When Co2FeGa (P4/mmm) is calculated with PBEsol, the energy of formation is -0.2 eV per atom. Measurements on Co2FeGa (Fm-3m) find a formation enthalpy of -103.2 kJ/mol (powder, 298 K, high-temperature direct synthesis calorimetry).